Simulation summary

formula, symmetry, system, theory, computed Eg^dir [eV], expt.
Y3Si6N11, "P4bm, No. 100", -, HSE06@PBE, 4.490, -
Mg6ZnO7, "R-3m, No. 166", +2.4% isotropic strain within the (0001) plane, DFT-PBE, 3.156, -
Li8BaSrB4O12, "Cmmm, No. 65", -, DFT-PBE, 4.104, -
WMoO6, "P4mm, No. 99", -0.8% isotropic strain within the (001) plane, HSE06@PBE, 1.824, -
Ba3Pb3V4S16, "C2/m, No. 12", -, TPSS, 1.133, -
Al2PAs, "R3m, No. 160", [0001]–[1-100] shear strain: +3.6%, HSE06@PBE, 2.760, -
Hg3Zn5S8, "P3m1, No. 156", "+3% biaxial strain parallel to (0001), zero out-of-plane strain", HSE06@PBE, 1.353, -
rock-salt AgCl, Fm-3m, on the lattice of NaCl, DFT-r2SCAN, 3.452, "unstrained AgCl (Fm-3m): smallest direct gap 5.15 eV (single crystal, direct transition at zone centre)"
W4S7Se, P3m1, -1% biaxial strain in the (0001) plane, optB88-vdW, 1.647, -
Ba4OBr6, "P63mc, No. 186", -, B3LYP, 5.899, -
germanium(II) sulfide, "Pnma, No. 62", fixed GeSe cell, DFT (LDA), 1.302, "unstrained GeS (Pnma): smallest direct gap 1.6 eV (single crystal, room-temperature absorption)"
BaTiO2S, P4/mmm, at 7.5 GPa, DFT-HSE06, 1.656, -
SiO2, P6222, "+1.6% biaxial strain in the (11-20) plane, other dimensions held", HSE06@PBE, 7.392, "unstrained SiO2 (P42/mnm): optical gap 8.75 eV (single crystal, 290 K, optical absorption threshold)"
GePb2O6, "C2, No. 5", -, GW (G0W0@PBE), 0.548, -
Bi5SbSe4Te5, "Cm, No. 8", +1.2% isotropic strain within the (001) plane, HSE06@PBE, 0.256, -
AgCu3O2, "Cmce, No. 64", -1% uniaxial strain parallel to [100], PBEsol0, 2.538, -
Sn2S3Se, "P3m1, No. 156", +1.5% isotropic strain within the (11-20) plane, PBEsol+D3(BJ), 0.994, -
LaNaO2, "R-3m, No. 166", pressure: 10 GPa, revPBE+D3(BJ), 2.698, -
chalcopyrite MgSiSb2, -, -, HSE06@PBE, 1.408, -
WS2, P63/mmc, "+2.4% uniaxial strain along [11-20], other dimensions held", PBE+D3(BJ), 1.677, "WS2 (P63/mmc): smallest direct gap 1.97 eV (roughly, as the A exciton's energy, at an unstated temperature, by spectroscopic ellipsometry, on exfoliated multilayer flakes)"
lanthanum lutetium oxide, "P3m1, No. 156", -, MS2, 4.566, "LaLuO3 (perovskite, Pnma): optical gap 5.6 eV"
α-diselenium dibromide, -, -, GW (G0W0@PBE), 2.165, -
TiPtS4, "P2/m, No. 10", -, DFT-HSE06, 1.252, -
K2LiVS4, "Fddd, No. 70", -2% isotropic strain within the (001) plane, r2SCAN+rVV10, 1.693, -
K5CuSe3, "P-62m, No. 189", -, DFT-PBEsol, 0.665, -
ZrGeO4, Cmmm, -, DFT-PBEsol, 1.220, -
CaZn2P2, "P-3m1, No. 164", -1.5% isotropic strain within the (10-10) plane, DFT-PBEsol, 0.940, -
Ge2SiN4, Imma, started as Imma (form 1), RPBE, 2.531, -
W2TeO9, "Cmmm, No. 65", -, DFT-r2SCAN, 1.788, -
BaSnTi2O6, "Amm2, No. 38", -, DFT-PBE, 1.257, -
InGa2AlO6, "R3, No. 146", -, PBE0@PBE, 4.862, -
InGaAl2O6, "R3, No. 146", +1.6% isotropic strain within the (0001) plane, DFT (LDA), 2.787, -